First-principles data

According to LDA, SnCu₃ [Pmmn] has a mean density of states in a window of roughly ±0.2 eV centred on EF of 0.275 states/eV per atom.
At the LDA level, hcp Au(0001) [P6₃/mmc] (4.8 Å thick) (remark: doubtful) shows a mean density of states in a window of roughly ±0.2 eV centred on EF of 0.314 states/eV per atom.
At the PET-MAD-S 1.6 (machine-learned potential) level, Mo₂P₂O(0001) [R3̄m] (18.6 Å thick) shows a surface energy per unit area of 0.94 J m⁻².
At the LDA level, a two-dimensional crystal of Bi₃Sb₃Se₃Te₅S (remark: doubtful: it includes the strain energy of another functional's geometry) shows an alloy formation energy referenced to the corresponding BiSbSeTe₂ and BiSbSeS₂ sheets of -2.443 meV atom⁻¹.
At the PET-MAD-S 1.6 (machine-learned potential) level, SnSi₉Ge₂ [Fmm2] shows a polycrystalline shear modulus in the Voigt-Reuss-Hill approximation of 39.33 GPa, a modulus of elasticity (Hill average) of 100.1 GPa, a maximum zone-centre vibrational frequency of the computational cell of 481.3 cm-1, an energy relative to the composition-weighted average of SnSi₃ and Si₃Ge in their Fmm2 forms of 4.296 meV atom⁻¹, a Poisson's ratio νH in the Hill approximation of 0.273 and a Vickers hardness predicted by an empirical model of 5.938 GPa.
According to LDA, a two-dimensional crystal of Sn₂TiSe₆ [C2/m] (1 monolayer) has a mean density of states in a window of roughly ±0.2 eV centred on EF of 0.261 states/eV per atom.
According to PBE, vacancy-ordered double perovskite PbCs₂Cl₆(110) [Fm3̄m] (15.3 Å thick) has an ionization potential of 7.28 eV.
Measurements on ZnGeP2 (I-42d) find an electron affinity of 3.58 eV. According to r2SCAN+D3(BJ), chalcopyrite ZnGeP₂(110) (9.7 Å thick) has an electron affinity (EA) of 4.64 eV.
At the PBE level, a two-dimensional crystal of PtSe₂ shows an electron affinity (EA) of 4.25 eV.
At the SevenNet-0 (machine-learned potential) level, MoTiC(112̄0) [P3m1] (7.5 Å thick) shows a surface energy per unit area of 2.59 J m⁻².
At the PBEsol level, Al₃Y₂As₂(001) [C2/m] (14.0 Å thick) shows a vacuum work function of 3.68 eV.
According to PBE, the (001) surface of ZrTiO4 [I41/a] (10.4 Å film) has an ionization potential of 7.34 eV.
According to PBEsol, MnTe(112̄0) [P6₃/mmc] (6.2 Å thick) (remark: not the ground state) has a surface energy per unit area of 0.65 J m⁻².
According to SevenNet-0 (machine-learned potential), neutral interstitial oxygen in Ga₂Sr [P6/mmm] (24-atom simulation cell, Sr-rich chemical potentials) has an E_form of -3.37 eV.
Measurements on HgTe (F-43m) find a bulk modulus of 43 GPa (zincblende). At the PBEsol level, HgTe [F4̄3m] shows a bulk elastic modulus of 42 GPa.
Experimentally, Al0.5Ga1.5O3 (alloy, monoclinic beta, C2/m) has a band gap of 5.15 eV (film, XPS energy loss onset). According to GW (G0W0 from PBE), AlGa₃O₆ [R3] has a computed Eg of 5.75 eV.